Simulation summary

Ca3CdF8 in Pm-3m; HSE06 hybrid DFT; theoretical minimum direct energy gap: 7.52 eV
MgZnO2 in Pna21; r2SCAN+rVV10; theoretical minimum direct energy gap: 2.68 eV; vs experimental value: MgZnO2 (alloy, P63mc): band gap 4.5 eV (film)
Li3Cu2Al5S10 in P21; r2SCAN meta-GGA; theoretical minimum direct energy gap: 3.07 eV
Ba29MoO32 in Cmmm; HSE06 hybrid DFT; theoretical minimum direct energy gap: 3.08 eV
HfTi2O6 in Pbcn; HSE06 hybrid DFT; theoretical minimum direct energy gap: 4.92 eV; crystallographic density Dx: 6.56 g cm⁻³; E_hull (compound itself excluded from the hull): 21 meV atom⁻¹
Ti2TaP6TeO24 in R3; r2SCANh; theoretical minimum direct energy gap: 2.43 eV; theoretical band gap including spin-orbit coupling: 2.36 eV; crystallographic density Dx: 3.51 g cm⁻³; E_hull (compound itself excluded from the hull): 21 meV atom⁻¹
SrPbS2 in I41/amd; HSE06 hybrid DFT; theoretical minimum direct energy gap: 2.22 eV
GaAlS3 in P31c; HSE06 hybrid DFT; theoretical minimum direct energy gap: 3.28 eV